[GGA-PBEsol] chalcopyrite CaGeN₂ (remark: without LO-TO splitting): highest-frequency Γ mode without LO–TO splitting = 760 cm-1
[PET-MAD-S 1.6 (machine-learned potential)] SiGe₄C (#156), under uniaxial strain of +2.25% in the [11̄00] direction (remark: without LO-TO splitting): highest-frequency Γ mode without LO–TO splitting = 639 cm-1
[GGA-PBEsol] InZnGaAl₂ (#107) (remark: without LO-TO splitting): highest-frequency Γ mode without LO–TO splitting = 281 cm-1
[PET-OMAD-S (machine-learned potential)] TlBiSTe (#160) (remark: without LO-TO splitting): highest-frequency Γ mode without LO–TO splitting = 180 cm-1
[GGA-PBEsol] Sr2BiH2 (I4/mmm) (remark: without LO-TO splitting): highest-frequency Γ mode without LO–TO splitting = 916 cm-1
[PET-OMat-S (machine-learned potential)] MgSc₂Ga (#123) (remark: doubtful: it relaxed to a cell whose proportions differ from the given one's by over 8%; without LO-TO splitting): highest-frequency Γ mode without LO–TO splitting = 302 cm-1
[rVV10] lithium fluorosulfate (#12) (remark: without LO-TO splitting): highest-frequency Γ mode without LO–TO splitting = 1263 cm-1
[PET-OMat-S (machine-learned potential)] C49 zirconium disilicide, +3% strain along the [100] axis, no transverse cell relaxation (remark: without LO-TO splitting): highest-frequency Γ mode without LO–TO splitting = 402 cm-1
[HSE] V₂MoCr (#216), +3% (001) biaxial strain, out-of-plane dimension fixed (remark: without LO-TO splitting): highest-frequency Γ mode without LO–TO splitting = 299 cm-1
[r²SCAN] YZrIr2Al (I-4m2) (remark: without LO-TO splitting): highest-frequency Γ mode without LO–TO splitting = 335 cm-1
[GGA-PBEsol] hafnium(IV) sulfide (#61) (remark: without LO-TO splitting): highest-frequency Γ mode without LO–TO splitting = 392 cm-1 [lab value: HfS2 (P-3m1): highest zone-centre phonon 336 cm⁻¹ (single crystal, Raman scattering)]
[r²SCAN] BSi₂As (#122), +1.5% (001) biaxial strain (remark: without LO-TO splitting): highest-frequency Γ mode without LO–TO splitting = 735 cm-1
[GGA-PBEsol] Cs2ZnTiTe4 (I-42m) (remark: without LO-TO splitting): highest-frequency Γ mode without LO–TO splitting = 267 cm-1
[PET-MAD-S 1.6 (machine-learned potential)] Ti2Ga3N5 (Imm2) (remark: without LO-TO splitting): highest-frequency Γ mode without LO–TO splitting = 709 cm-1
[GGA-PBEsol] Nb₃CoAl₃Si₂ (#189) (remark: without LO-TO splitting): highest-frequency Γ mode without LO–TO splitting = 427 cm-1
[r²SCAN] Ga₇P₃As₃Sb (#160) (remark: without LO-TO splitting): highest-frequency Γ mode without LO–TO splitting = 376 cm-1
[BEEF-vdW] Rb₂Ga₂SiGe (#187), +2% (0001) biaxial strain (remark: without LO-TO splitting): highest-frequency Γ mode without LO–TO splitting = 281 cm-1
[r²SCAN] MnCo2Ge (Fm-3m), -4.5% biaxial strain in the (001) plane, other dimensions held (remark: without LO-TO splitting): highest-frequency Γ mode without LO–TO splitting = 334 cm-1
[MACE-MPA-0 (machine-learned potential)] Y₃PtNi₂ (#123) (remark: without LO-TO splitting): highest-frequency Γ mode without LO–TO splitting = 149 cm-1
[r²SCAN] CsRhTe₂ (#166) (remark: without LO-TO splitting): highest-frequency Γ mode without LO–TO splitting = 191 cm-1
[r²SCAN] In₄N₂PAs (#82) (remark: without LO-TO splitting): highest-frequency Γ mode without LO–TO splitting = 510 cm-1
[GGA-PBEsol] anhydrous calcium sulfate (#141) (remark: without LO-TO splitting): highest-frequency Γ mode without LO–TO splitting = 1103 cm-1 [lab value: CaSO4 (Cmcm): highest zone-centre phonon 1160 cm⁻¹ (Raman)]
[PET-MAD-S 1.6 (machine-learned potential)] SrBeSbH (P3m1), +3% uniaxial strain along [0001], other dimensions held (remark: without LO-TO splitting): highest-frequency Γ mode without LO–TO splitting = 1474 cm-1
[r²SCAN] Na₂CdF₆ (#225) (remark: without LO-TO splitting): highest-frequency Γ mode without LO–TO splitting = 516 cm-1